HSE gives Ba3(BO3)P [P63/mmc] a calculated VBM–CBM gap of 2.27 eV.
r²SCAN gives Pt25Ni7 [R-3m] a calculated VBM–CBM gap of 0.00 eV.
r²SCAN gives Pt24Ni7La [Pm-3m] a calculated VBM–CBM gap of 0.00 eV.
r2SCAN+rVV10 gives Ag2LiSbSeS3 [Cm] a calculated VBM–CBM gap of 0.69 eV.
HSE predicts that BaMoO2F4 [P1] has a calculated VBM–CBM gap of 5.06 eV.
HSE gives ScPdAs [F-43m] a calculated VBM–CBM gap of 0.77 eV.
DD-RSH-CAM with spin-orbit coupling predicts that Ta3CdMgTl3O14 [R-3m] has a calculated VBM–CBM gap of 2.21 eV.
HSE predicts that Zn7Cd7CuGdTe8Se8 [Cm] has a calculated VBM–CBM gap of 1.64 eV.
HSE predicts that CaSrNCl [Imma] has a calculated VBM–CBM gap of 2.45 eV.
HSE gives TiSi2O6 [C2/c] a calculated VBM–CBM gap of 5.31 eV.
HSEsol predicts that MgHgO2 [R-3m] has a calculated VBM–CBM gap of 3.14 eV.
r²SCAN gives In15CdO24 [P2/c] a calculated VBM–CBM gap of 0.31 eV.
HSE predicts that Sr7O(AsO4)4 [R-3m] has a calculated VBM–CBM gap of 4.98 eV.
r2SCANh predicts that Cu16CdGa15Se16S15At [P1] has a calculated VBM–CBM gap of 1.50 eV.
HSE predicts that V3B2O6 [Pnnm] has a calculated VBM–CBM gap of 3.57 eV.
r²SCAN gives GeW2TeSe4 [P3] a calculated VBM–CBM gap of 1.30 eV.
HSE predicts that Ta2O5 [Cm] has a calculated VBM–CBM gap of 3.86 eV. Experiment gives Ta2O5 (Amm2) a band gap of 4.0 eV (powder, diffuse reflectance).
HSE predicts that CdInAlGeP4 [I-4] has a calculated VBM–CBM gap of 2.21 eV.
HSEsol gives HgSb2O6 [P-31m] a calculated VBM–CBM gap of 2.23 eV.
LDA gives BaAl2As2 [P21/c] a calculated VBM–CBM gap of 0.94 eV.
r2SCAN+rVV10 gives In5AgSe4S4 [F-43m] a calculated VBM–CBM gap of 0.00 eV.
HSE gives KSbS2 [R-3] a calculated VBM–CBM gap of 3.12 eV. Experiment gives KSbS2 (C2/c) a band gap of 1.67 eV (polycrystal, 300 K, database entry flagged as not calculated).
HSEsol gives ordered ZnTe0.8S0.2 [Imm2] a calculated VBM–CBM gap of 1.87 eV.
HSE gives MgAs [Pbca] a calculated VBM–CBM gap of 1.60 eV.